{"compound": "Mn4CoIr7Al4", "space_group": "P-43m", "method": "SevenNet-0 (machine-learned potential)", "Hill shear modulus [GPa]": 21.55, "modulus of elasticity (Hill average) [GPa]": 62.70, "C11 [GPa]": 236.8, "C12 [GPa]": 225.5, "C44 [GPa]": 48.02, "VRH Poisson's ratio": 0.454}
{"compound": "α-MoB2", "space_group": "P6/mmm", "method": "r²SCAN+rVV10", "volume per atom [Å³ per atom]": 8.7, "expt.": "volume 8.14 Å³/atom (diffraction)"}
{"compound": "Os2Sb2TeS", "space_group": "P-1", "system": "-3.6% uniaxial strain along [010]", "method": "DFT-PBEsol", "effective mass of electrons [m₀]": 0.49}
{"compound": "tetragonal barium tungstate", "system": "-1.2% uniaxial strain along [001]", "method": "hybrid DFT (HSE06)", "average Poisson strain [%]": 0.341}
{"compound": "triclinic C10H14O4Pt", "space_group": "P-1", "system": "+1% biaxial strain in the (001) plane", "method": "r²SCAN0", "calculated VBM–CBM gap [eV]": 4.51}
{"compound": "tetragonal ordered Ba0.5Sr0.5TiSn2O6", "space_group": "I4mm", "system": "+2% biaxial strain in the (001) plane, other dimensions held", "method": "evGW0@r²SCAN", "calculated Eg (direct) [eV]": 3.689}
{"compound": "trigonal ordered In0.75Ga0.25Te", "space_group": "P3m1", "method": "rev-vdW-DF2", "formation energy per atom [eV atom⁻¹]": -0.28}
{"compound": "Sn2Ta2O7", "space_group": "C2/m", "system": "+3% biaxial strain in the (001) plane, other dimensions held", "method": "TM", "calculated VBM–CBM gap [eV]": 2.06}
{"compound": "tetragonal Cu2Ag2Co", "space_group": "I4/mmm", "system": "+2% biaxial strain in the (001) plane, other dimensions held", "method": "DFT (LDA)", "net magnetic moment μ [μ_B/atom]": 0.28}
{"compound": "rock-salt terbium monotelluride", "system": "-2% biaxial strain in the (110) plane", "method": "hybrid DFT (HSE06)", "net magnetic moment μ [μ_B/atom]": 3.09}
{"compound": "trigonal ordered Ga0.5Al0.5BP2", "space_group": "P3m1", "method": "rVV10", "calculated Eg (direct) [eV]": 0.700}
{"compound": "trigonal VZr2Hf3N6", "space_group": "P3m1", "system": "+1% biaxial strain in the (0001) plane", "method": "HISS", "DOS within ~0.4 eV of EF [states/eV per atom]": 0.254, "strain energy [meV atom⁻¹]": 4.682, "mean in-plane stress (negative in compression) [GPa]": 6.252}
{"compound": "triclinic CsS3", "space_group": "P-1", "method": "EV93", "effective mass of electrons [m₀]": 2.66}
{"compound": "orthorhombic ordered Sr0.5Ca0.5Sc2O4", "space_group": "Amm2", "system": "on the lattice of SrCaY4O8", "method": "hybrid DFT (HSE06)", "calculated VBM–CBM gap [eV]": 4.58}
{"compound": "BaSrTi2O6", "space_group": "Cm", "method": "DFT (r2SCAN)", "formation energy per atom [eV atom⁻¹]": -3.47}
{"compound": "tetragonal BiCa4S2Cl", "space_group": "I4/mmm", "method": "WC", "remark": "doubtful", "effective mass of electrons [m₀]": 0.40}
{"compound": "cubic BaSiCl6", "space_group": "Fm-3m", "method": "DFT-PBEsol", "calculated VBM–CBM gap [eV]": 2.94}
{"compound": "tetragonal Ga2Ru4MnMg", "space_group": "P4/mmm", "system": "at 7.5 GPa", "method": "DFT (LDA)", "DOS within ~0.2 eV of EF [states/eV per atom]": 0.847, "spin polarisation of the electronic states near the Fermi level [%]": 15.56, "largest on-site spin moment [μB]": 2.237, "magnetocrystalline anisotropy energy E_MCA (positive favors an easy axis) [meV atom⁻¹]": 0.018, "magnetocrystalline anisotropy constant K (K > 0 for an easy axis) [MJ/m³]": 0.230, "orbital part of the moment on the most strongly magnetic element [μB]": 0.040}
{"compound": "trigonal AgCu4Ir", "space_group": "P3m1", "method": "HISS", "calculated VBM–CBM gap [eV]": 0.00}
{"compound": "In2Ga2Te3S", "space_group": "Cmmm", "method": "optB86b-vdW", "remark": "doubtful: it includes the strain energy of another functional's geometry", "formation energy per atom [eV atom⁻¹]": -0.36}
{"compound": "In3GaAs2Sb2", "space_group": "Pmm2", "method": "DFT-PBEsol", "theoretical density [g/cc]": 5.614, "mean nearest-neighbor separation [Å]": 2.658, "length of lattice vector a [Å]": 4.376, "length of lattice vector b [Å]": 4.391, "unit cell dimension c [Å]": 12.43, "average Ga-site bond length (4 nearest neighbors) [Å]": 2.600}
{"compound": "trigonal Ga3In3P5As", "space_group": "P3m1", "system": "+2% uniaxial strain along [1-100], other dimensions held", "method": "DFT-PBEsol", "calculated Eg (direct) [eV]": 0.421}
{"compound": "monoclinic lead zirconium oxide", "space_group": "P2_1/m", "system": "+1.2% uniaxial strain along [010]", "method": "DFT (r2SCAN)", "strain energy [meV atom⁻¹]": 0.743, "uniaxial normal stress (compression negative) [GPa]": 1.602}
{"compound": "triclinic C2H18CdN2O12S2", "space_group": "P-1", "method": "r²SCAN+D3(BJ)", "effective mass of electrons [m₀]": 0.83}